First-principles data

At the HSE level, tristrontium magnesium disilicate (Sr$_3$MgSi$_2$O$_8$) in P$\bar{3}$m1, No. 164 shows a calculated least direct gap of 6.70 eV and a calculated band gap with spin-orbit coupling of 6.58 eV. Experiment gives Sr3MgSi2O8 (monoclinic P21/a, P21/c) a band gap of 5.96 eV (powder, diffuse reflectance spectroscopy).
According to r²SCAN, Ta6WFe5 in Cmmm has a states at the Fermi level of 0.67 per eV per atom.
At the r2SCAN + spin-orbit coupling level, K3Sr2RuO6 in C2/m shows a magnetic anisotropy constant of 0.26 MJ/m³ and a magnetic anisotropy energy of 0.31 meV per magnetic atom.
According to r²SCAN, RuScSb$_2$ in P4/nmm, No. 129 has a states at the Fermi level of 0.37 per eV per atom.
At the r²SCAN level, CoPd in P4/mmm shows a magnetic moment of 1.19 μB/atom. Experimentally, CoPd (alloy, Fm-3m) has a saturation moment per atom of 1.165 μB (magnetic induction).
According to r2SCAN+U, pyrochlore Mn$_2$Gd$_2$O$_7$ has a mean Bader charge (Gd) of 2.17 e, a mean Bader charge (Mn) of 2.03 e and a mean Bader charge (O) of -1.20 e.
According to r²SCAN, SnRh$_6$Ba$_2$As in R$\bar{3}$, No. 148 has a states at the Fermi level of 0.98 per eV per atom.
At the r²SCAN level, ZrCu$_2$TeS$_2$ in C2/m, No. 12 shows a distance to the next valence band of 0.23 eV.
According to r²SCAN, ordered In$_{0.25}$Ga$_{1.75}$O$_3$ in P$\bar{1}$, No. 2 has a distance to the next valence band of 0.00 eV.
At the r2SCAN+rVV10 level, BaNd2S4 in Pnma (remark: 4f levels left out) shows a calculated least direct gap of 1.92 eV.
According to r²SCAN, PtRu$_5$Zr$_6$ in Immm, No. 71 has a calculated band gap with spin-orbit coupling of 0.00 eV.
According to r²SCAN, Ga$_2$Pd$_4$Ca$_3$ in C2/m, No. 12 has a formation energy of -0.77 eV/atom.
According to r2SCAN+rVV10, Pb$_3$Te$_2$Cl$_2$ in C2/m, No. 12 has an electron mass (along b) of 0.15 m_e, an electron mass (at 6° from a) of 0.27 m_e and an electron mass (at 6° from the normal to the ab plane) of 1.0 m_e.
At the r²SCAN level, Pt$_2$ThGe$_2$ in P4/nmm, No. 129 shows a states at Fermi level with spin-orbit coupling of 0.35 per eV per atom.
According to r2SCAN+rVV10, PdV2Se6 in C2/m has a states at the Fermi level per eV per atom of its element (Pd 4d) of 0.15, a states at the Fermi level per eV per atom of its element (V 3d) of 0.57 and a states at the Fermi level per eV per atom of its element (Se 4p) of 0.13.
According to r²SCAN, MoW$_4$V in C2/m, No. 12 has an electrons per atom (filled shells, V 3d) of 3.9, a band centre from the Fermi level (filled shells, V 3d) of -1.93 eV, an electrons per atom (filled shells, W 5d) of 4.9, a band centre from the Fermi level (filled shells, W 5d) of -2.87 eV, an electrons per atom (filled shells, Mo 4d) of 5.2 and a band centre from the Fermi level (filled shells, Mo 4d) of -2.99 eV.
According to r²SCAN, Al$_2$PdV in P4/mmm, No. 123 has a reflectance (450 nm) of 54 %, a reflectance (550 nm) of 56 %, a reflectance (633 nm) of 56 % and a reflectance (650 nm) of 56 %.
At the r²SCAN level, Al$_4$GaAg$_3$Ca$_2$ in P$\bar{4}$m2, No. 115 shows a width of hyperbolic range of 0.00 eV and a mean interband ε2 from 800 to 2500 nm of 30.
At the r2SCAN shifted to the HSE06 gap level, Al$_2$InN$_3$ in Cmc2$_1$, No. 36 shows an onset of direct absorption at 1 per μm of 3.56 eV, a calculated onset above band gap of 0.05 eV, an onset of direct absorption at 10 per μm of 4.30 eV, a direct absorption at 589 nm of 0.00 per μm and an efficiency of an ideal solar cell 0.5 μm thick by direct absorption of 1.1 %.
At the r2SCAN shifted to the HSE06 gap level, LiAcO$_4$Te in P2$_1$/m, No. 11 shows a refractive index at long wavelengths of 1.99, an electronic permittivity of 3.94, a refractive index at 589 nm of 2.04, a birefringence at long wavelengths of 0.160, a birefringence at 589 nm of 0.185 and a Abbe number of 26.
According to r2SCAN+U, Ba4YMo3O12 in Immm has a hole mass (along a) of 2.0 m_e, a hole mass (along c) of 3.2 m_e and a hole mass (along b) of 15 m_e.
At the r²SCAN level, LiCa3P2H in Pnma shows a mean Bader basin volume (Li) of 3.4 Å³, a mean Bader basin volume (Ca) of 14.2 Å³, a mean Bader basin volume (P) of 39.1 Å³ and a mean Bader basin volume (H) of 11.2 Å³.
According to r²SCAN, Sn$_2$PtPd$_3$La$_2$ in P3m1, No. 156 has a formation energy of -0.92 eV/atom.
According to r²SCAN, EuZn2As2 in P-3m1, trigonal has an interband ε2 (3 eV) of 11 and an interband ε2 (5 eV) of 12.